CuCoS₂ (P2₁/m)
functional: GGA-PBEsol
volume: 15.5 Å³ per atom

InBNP (P3m1), at 2.5 GPa
functional: LAK
volume: 14.1 Å³ per atom

MgScPt (I4mm)
functional: r²SCAN+rVV10
volume: 18.4 Å³ per atom

BiSbSe₂Te (P2₁/m), at 3 GPa
functional: rVV10
volume: 29.1 Å³ per atom

Ti₄AgZn (P4/mmm)
functional: r²SCAN
volume: 16.6 Å³ per atom

Mo₄Ir₃Rh (I4/mmm)
functional: HSE
volume: 14.5 Å³ per atom

AcScTeO₆ (P312), -1% uniaxial strain along [0001]
functional: HSE
volume: 14.6 Å³ per atom

Mg2Y2LuIn (P-3m1), +1.5% biaxial strain in the (0001) plane
functional: r²SCAN+SOC
volume: 27.0 Å³ per atom

HfRuIrSi₂ (I4̄m2)
functional: MACE-MPA-0 (machine-learned potential)
volume: 15.6 Å³ per atom

2H-tungsten(IV) sulfide, -4.5% uniaxial strain along [1-100]
functional: DFT-LDA
volume: 16.6 Å³ per atom
measured: unstrained WS2 (P63/mmc): volume 17.68 Å³/atom (diffraction)

ScHfSnN (P-3m1)
functional: HSE12+SOC
volume: 16.6 Å³ per atom

Hf₃Ru₂Pd (P4/mmm)
functional: r²SCAN+rVV10
volume: 17.1 Å³ per atom

GaAl₂N₃ (Immm)
functional: PET-MAD-S 1.6 (machine-learned potential)
volume: 8.6 Å³ per atom

Ca₂AlBiO₆ (I4/m)
functional: GGA-PBEsol
volume: 11.8 Å³ per atom

rock-salt baria (Fm3̄m)
functional: MACE-MPA-0 (machine-learned potential)
volume: 21.8 Å³ per atom

chalcopyrite silver aluminium diselenide (I4̄2d)
functional: r²SCAN
volume: 24.6 Å³ per atom
measured: volume 23.83 Å³/atom (diffraction)